Computed values

formula	symmetry	case	theory	remark	result	observed
VMnIrNi	Pmmm	uniaxial [100] strain of +2%	r²SCAN	doubtful	unit-cell edge length a 3.626 angstrom; cell length b 3.746 angstrom; c lattice constant 3.785 angstrom; ρ 11.53 g/cm3; average nearest-neighbor distance 2.606 angstrom; shortest center-to-vertex distance in the Ir coordination polyhedron 2.606 angstrom	-
BiSb3S6	Cm	at a pressure of 1 GPa	rVV10	-	unit-cell edge length a 19.84 angstrom; cell length b 3.963 angstrom; c lattice constant 6.947 angstrom; ρ 4.973 g/cm3; average nearest-neighbor distance 2.683 angstrom; shortest center-to-vertex distance in the Bi coordination polyhedron 2.796 angstrom	-
cadmium diarsenide	I4_122	uniaxial [110] strain of -0.8%	r²SCAN	-	unit-cell edge length a 8.019 angstrom; c lattice constant 4.726 angstrom; ρ 5.733 g/cm3; average nearest-neighbor distance 2.535 angstrom; shortest center-to-vertex distance in the Cd coordination polyhedron 2.717 angstrom; d_max from Cd to its first coordination shell 2.724 angstrom	unstrained CdAs2 (I4122): a = 7.95, c = 4.67 Å (powder, X-ray diffraction), density 5.8 g/cm³ (directly measured)
BaHfRhP2	F222	-	r²SCAN	-	unit-cell edge length a 5.711 angstrom; cell length b 5.712 angstrom; c lattice constant 13.57 angstrom; ρ 7.214 g/cm3; average nearest-neighbor distance 2.704 angstrom; average distance from Hf to its 4 nearest neighbors 2.526 angstrom	-
Ca2HgF6	Immm	-	r²SCAN	-	unit-cell edge length a 3.866 angstrom; cell length b 5.486 angstrom; c lattice constant 11.65 angstrom; ρ 5.308 g/cm3; average nearest-neighbor distance 2.362 angstrom; average distance from Ca to its 8 nearest neighbors 2.360 angstrom	-
InAl2P3	I-4m2	at a pressure of 4 GPa	r²SCAN	-	unit-cell edge length a 3.909 angstrom; c lattice constant 16.59 angstrom; ρ 3.427 g/cm3; average nearest-neighbor distance 2.369 angstrom; shortest center-to-vertex distance in the P coordination polyhedron 2.341 angstrom; d_max from P to its first coordination shell 2.492 angstrom	-
titanium orthosilicate	Cmmm	at a pressure of 20 GPa	r²SCAN	-	unit-cell edge length a 6.077 angstrom; cell length b 6.130 angstrom; c lattice constant 2.745 angstrom; ρ 4.545 g/cm3; average nearest-neighbor distance 1.780 angstrom; shortest center-to-vertex distance in the Si coordination polyhedron 1.745 angstrom	-
RuSn2	I4/mcm	+1% biaxial strain in the (110) plane	r²SCAN	-	unit-cell edge length a 6.390 angstrom; c lattice constant 5.825 angstrom; ρ 9.456 g/cm3; average nearest-neighbor distance 2.794 angstrom; shortest center-to-vertex distance in the Sn coordination polyhedron 2.786 angstrom; d_max from Sn to its first coordination shell 3.587 angstrom	unstrained RuSn2 (I4/mcm): a = 6.389, c = 5.693 Å (diffraction)
In2AlGaS4	Cm	+1% biaxial strain in the (010) plane	r²SCAN	-	unit-cell edge length a 11.10 angstrom; cell length b 6.851 angstrom; c lattice constant 6.170 angstrom; ρ 3.866 g/cm3; average nearest-neighbor distance 2.403 angstrom; shortest center-to-vertex distance in the S coordination polyhedron 2.232 angstrom	-
TaCrC	P3m1	under biaxial strain of +1.5% in the (11-20) plane	r²SCAN	-	unit-cell edge length a 3.028 angstrom; c lattice constant 4.603 angstrom; ρ 11.26 g/cm3; average nearest-neighbor distance 2.045 angstrom; shortest center-to-vertex distance in the Cr coordination polyhedron 1.983 angstrom; d_max from Cr to its first coordination shell 2.013 angstrom	-
Pb5S2Se3	I4/mmm	under biaxial strain of +3% in the (001) plane	HSE	-	unit-cell edge length a 4.441 angstrom; c lattice constant 30.23 angstrom; ρ 7.449 g/cm3; average nearest-neighbor distance 2.990 angstrom; shortest center-to-vertex distance in the Pb coordination polyhedron 2.917 angstrom; d_max from Pb to its first coordination shell 3.140 angstrom	-
CuHg2InSe4	I-4	under biaxial strain of +0.5% in the (001) plane	r²SCAN	-	unit-cell edge length a 6.050 angstrom; c lattice constant 11.81 angstrom; ρ 6.880 g/cm3; average nearest-neighbor distance 2.507 angstrom; shortest center-to-vertex distance in the Hg coordination polyhedron 2.691 angstrom; d_max from Hg to its first coordination shell 2.693 angstrom	-
CsAlBiH	P3m1	-	HSE	-	unit-cell edge length a 4.563 angstrom; c lattice constant 6.746 angstrom; ρ 5.048 g/cm3; average nearest-neighbor distance 2.242 angstrom; average distance from Cs to its 3 nearest neighbors 2.878 angstrom	-
tetragonal silicon disulfide	-	-	r2SCAN+D3(BJ)	-	unit-cell edge length a 5.443 angstrom; c lattice constant 8.723 angstrom; ρ 2.370 g/cm3; average nearest-neighbor distance 2.131 angstrom; min. NN distance for Si 2.131 angstrom	a = 5.42, c = 8.718 Å (X-ray diffraction); SiS2 (Ibam): density 2020 kg/m³ (298 K)
YInAl2N4	I-4	under biaxial strain of +4.5% in the (001) plane	r²SCAN	-	unit-cell edge length a 5.065 angstrom; c lattice constant 8.221 angstrom; ρ 4.941 g/cm3; average nearest-neighbor distance 1.987 angstrom; shortest center-to-vertex distance in the Y coordination polyhedron 2.279 angstrom; d_max from Y to its first coordination shell 2.279 angstrom	-
K4Na2AsBi	P-6m2	-	HSE	-	unit-cell edge length a 5.544 angstrom; c lattice constant 10.89 angstrom; ρ 2.786 g/cm3; average nearest-neighbor distance 3.342 angstrom	-
La3Cd2	I4/mmm	-	r²SCAN	-	unit-cell edge length a 3.926 angstrom; c lattice constant 20.25 angstrom; ρ 6.826 g/cm3; average nearest-neighbor distance 3.361 angstrom; average distance from Cd to its 8 nearest neighbors 3.392 angstrom	-
SrTa2S5O	Cm	uniaxial [001] strain of -1%	r²SCAN	-	unit-cell edge length a 6.278 angstrom; cell length b 10.28 angstrom; c lattice constant 6.223 angstrom; ρ 5.189 g/cm3; average nearest-neighbor distance 2.284 angstrom; shortest center-to-vertex distance in the S coordination polyhedron 2.419 angstrom	-
Sr2ThLi2S5	C2/m	-	r²SCAN	-	unit-cell edge length a 13.46 angstrom; cell length b 4.074 angstrom; c lattice constant 9.953 angstrom; ρ 4.143 g/cm3; average nearest-neighbor distance 2.655 angstrom; angle β between the conventional lattice vectors a and c 121.4 degrees	-
3R-WS2	R3m	-1.2% uniaxial strain along [1-100]	r2SCAN+D3(BJ)	-	unit-cell edge length a 3.145 angstrom; c lattice constant 18.60 angstrom; ρ 7.697 g/cm3; average nearest-neighbor distance 2.395 angstrom; shortest center-to-vertex distance in the W coordination polyhedron 2.395 angstrom; d_max from W to its first coordination shell 2.406 angstrom	unstrained WS2 (3R, R3m): a = 3.158, c = 18.49 Å, density 7.73 g/cm³
MgZr2Rh	P4mm	+1.5% uniaxial strain along [110]	r²SCAN	-	unit-cell edge length a 3.271 angstrom; c lattice constant 7.394 angstrom; ρ 6.501 g/cm3; average nearest-neighbor distance 2.838 angstrom; shortest center-to-vertex distance in the Zr coordination polyhedron 2.736 angstrom; d_max from Zr to its first coordination shell 3.807 angstrom	-
RuNi2Cu	P-6m2	uniaxial [1-100] strain of -1.5%	r²SCAN	-	unit-cell edge length a 2.552 angstrom; c lattice constant 8.128 angstrom; ρ 10.10 g/cm3; average nearest-neighbor distance 2.508 angstrom; shortest center-to-vertex distance in the Ru coordination polyhedron 2.522 angstrom; d_max from Ru to its first coordination shell 2.595 angstrom	-
Rh2Ga2Ge	P-3m1	-	r²SCAN	-	unit-cell edge length a 4.134 angstrom; c lattice constant 5.236 angstrom; ρ 8.955 g/cm3; average nearest-neighbor distance 2.514 angstrom	-
V4Pt	R-3m	-	r²SCAN	-	unit-cell edge length a 4.231 angstrom; c lattice constant 13.03 angstrom; ρ 9.835 g/cm3; average nearest-neighbor distance 2.515 angstrom	-